We ran GGA-PBEsol on rock salt LiCl in Fm-3m, no. 225 and found that its polycrystalline Poisson's ratio ν (Hill average) is 0.223, its polycrystalline longitudinal elastic wave velocity vl is 5.572 km/s, its polycrystalline transverse sound velocity is 3.325 km/s and its θD from the mean sound velocity is 433.0 K. Experimentally, it has a Poisson's ratio of 0.217 (rock salt, 300 K, Hill average of measured single-crystal constants, ultrasonic pulse), a longitudinal speed of sound of 5.256 km/s (rock salt, 295 K, Hill average of measured single-crystal constants, ultrasonic pulse), a transverse speed of sound of 3.046 km/s (rock salt, 295 K, Hill average of measured single-crystal constants, ultrasonic pulse) and a Debye temperature of 422 K. We ran GGA-PBEsol on cristobalite-type BPO4 (ε_biax = +3% in the (100) plane) and found that its polycrystalline Poisson's ratio ν (Hill average) is 0.056, its polycrystalline longitudinal elastic wave velocity vl is 7.006 km/s, its polycrystalline transverse sound velocity is 4.805 km/s and its θD from the mean sound velocity is 694.2 K. When rock salt ScSb is calculated with GGA-PBEsol, the polycrystalline Poisson's ratio ν (Hill average) is 0.283, the polycrystalline longitudinal elastic wave velocity vl is 4.634 km/s, the polycrystalline transverse sound velocity is 2.549 km/s and the θD from the mean sound velocity is 291.5 K. When zinc-blende InP in F-43m (-2.4% uniaxial strain along [110]) is calculated with GGA-PBEsol, the polycrystalline Poisson's ratio ν (Hill average) is 0.302, the polycrystalline longitudinal elastic wave velocity vl is 4.839 km/s, the polycrystalline transverse sound velocity is 2.579 km/s and the θD from the mean sound velocity is 293.1 K. Measurements on unstrained InP (F-43m) find a Poisson's ratio of 0.292 (isotropic average of measured elastic constants) and a transverse speed of sound of 3.1 km/s. Measurements on unstrained InP (cubic, F-43m) find a Debye temperature of 420 K (300 K). Measurements on unstrained InP (zincblende, F-43m) find a longitudinal speed of sound of 5.13 km/s (300 K). We ran GGA-PBEsol on sphalerite-type CdTe and found that its polycrystalline Poisson's ratio ν (Hill average) is 0.349, its polycrystalline longitudinal elastic wave velocity vl is 3.232 km/s, its polycrystalline transverse sound velocity is 1.557 km/s and its θD from the mean sound velocity is 160.3 K. Experiment gives CdTe (F-43m) a Poisson's ratio of 0.4, a longitudinal speed of sound of 3.4 km/s (zincblende, 300 K), a transverse speed of sound of 1.7 km/s (zincblende, 300 K) and a Debye temperature of 158 K (from elastic constants, from measured elastic constants). When 3C-SiC (at a pressure of 15 GPa) is calculated with GGA-PBEsol, the polycrystalline Poisson's ratio ν (Hill average) is 0.211, the polycrystalline longitudinal elastic wave velocity vl is 12.58 km/s, the polycrystalline transverse sound velocity is 7.616 km/s and the θD from the mean sound velocity is 1174 K. Experimentally, SiC (3C, F-43m) at ambient pressure has a Debye temperature of 1200 K. Experimentally, SiC (cubic, F-43m) at ambient pressure has a longitudinal speed of sound of 11.2 km/s. Experimentally, SiC (phase not stated) at ambient pressure has a transverse speed of sound of 7700 m/s (ceramic, hot-pressed). Experimentally, SiC (β, F-43m) at ambient pressure has a Poisson's ratio of 0.19. We ran GGA-PBEsol on rock salt CsBr and found that its polycrystalline Poisson's ratio ν (Hill average) is 0.303, its polycrystalline longitudinal elastic wave velocity vl is 2.306 km/s, its polycrystalline transverse sound velocity is 1.225 km/s and its θD from the mean sound velocity is 113.2 K. As measured, CsBr (CsCl type, Pm-3m) has a longitudinal speed of sound of 2.491 km/s (single crystal, 286 K, Hill average of single-crystal constants, ultrasonic pulse), a transverse speed of sound of 1.408 km/s (single crystal, 298 K, Hill average of single-crystal constants, ultrasonic pulse) and a Debye temperature of 137.2 K (single crystal, 286 K, from elastic constants, Hill average of single-crystal constants, ultrasonic pulse). As measured, CsBr (Pm-3m) has a Poisson's ratio of 0.263 (298 K, adiabatic, Hill average of single-crystal elastic constants, ultrasonic). When rock-salt NbC in Fm-3m is calculated with GGA-PBEsol, the polycrystalline Poisson's ratio ν (Hill average) is 0.236, the polycrystalline longitudinal elastic wave velocity vl is 8.675 km/s, the polycrystalline transverse sound velocity is 5.102 km/s and the θD from the mean sound velocity is 757.1 K. Measurements on it find a Poisson's ratio of 0.22 (experiment of Brown et al. 1966) and a Debye temperature of 790 K (calorimetric, T³ term of the low-temperature heat capacity). We ran GGA-PBEsol on Cs2AgBiCl6 double perovskite in Fm-3m, no. 225 and found that its polycrystalline Poisson's ratio ν (Hill average) is 0.350, its polycrystalline longitudinal elastic wave velocity vl is 3.169 km/s, its polycrystalline transverse sound velocity is 1.523 km/s and its θD from the mean sound velocity is 163.3 K. When the Mo-Ag compound Mo3Ag in Cmmm, no. 65 is calculated with r²SCAN, the polycrystalline Poisson's ratio ν (Hill average) is 0.369, the polycrystalline longitudinal elastic wave velocity vl is 5.312 km/s, the polycrystalline transverse sound velocity is 2.419 km/s and the θD from the mean sound velocity is 322.1 K. When NaCl-type CaSe (under uniaxial strain of +0.75% in the [001] direction) is calculated with GGA-PBEsol, the polycrystalline Poisson's ratio ν (Hill average) is 0.225, the polycrystalline longitudinal elastic wave velocity vl is 4.991 km/s, the polycrystalline transverse sound velocity is 2.973 km/s and the θD from the mean sound velocity is 333.4 K.